Computed values

ZnW₂O₂S₅ (C2, #5) by r2SCAN+D4 -> theoretical band gap 1.60 eV
CsHf2N3 (P-3m1) by HSE -> theoretical band gap 2.05 eV
NaLuO₂ (C2/m, #12) by GGA-PBEsol -> theoretical band gap 3.70 eV
CsCl-type CsF by r²SCAN -> theoretical band gap 6.75 eV; vs measured: CsF (Fm-3m): band gap = 9.9 eV
Li₂PbCl₆ (R3̄, #148) by HSE -> theoretical band gap 2.95 eV
Y₂HfTe₅ (C2/m, #12) by r2SCAN+rVV10 -> theoretical band gap 0.50 eV
LaTh₃N₅ (R3m, #160) by HSE -> theoretical band gap 1.98 eV
Tl₂SeO₃ (P3̄m1, #164) by HSE -> theoretical band gap 3.17 eV
Cs₂CaCl₄ (I4/mmm, #139) by r²SCAN -> theoretical band gap 5.80 eV
La₂PdAu (Pmma, #51) by r²SCAN -> theoretical band gap 0.00 eV
KAgF₂ (R3̄m, #166) by r²SCAN -> theoretical band gap 2.24 eV
NaAgH2 (I-42d) by HSE -> theoretical band gap 2.92 eV
Rh₂GaGe₂ (P3̄m1, #164) by r²SCAN -> theoretical band gap 0.00 eV
LiLa₂FeO₆ (R3̄, #148) by r2SCAN+U -> theoretical band gap 1.73 eV
TlTiSbO6 (P312) by r²SCAN -> theoretical band gap 2.03 eV
WTc₆Pt (Fm3̄m, #225) by r2SCAN+rVV10 -> theoretical band gap 0.00 eV
K₂PtF₆ (P3̄m1, #164) by GW (G0W0 from r2SCAN) -> theoretical band gap 7.03 eV
NiAs-type TiS by GGA-PBE -> theoretical band gap 0.00 eV
K₄ZnO₃ (Cc, #9) by r²SCAN -> theoretical band gap 2.20 eV
Li2Ac3Rh7 (R3m) by r²SCAN -> theoretical band gap 0.00 eV
Sc₂W₃N₆ (P6₃/mcm, #193) by r²SCAN -> theoretical band gap 0.24 eV
PbTi₂SnO₆ (R3̄, #148) by HSE -> theoretical band gap 2.14 eV
cubic perovskite LiBaH₃ by r2SCAN+rVV10 -> theoretical band gap 2.87 eV
CaCu5-type ThNi₅ by GGA-PBE -> theoretical band gap 0.00 eV; vs measured: band gap = 0 eV (Haucke compound, a metal, no gap)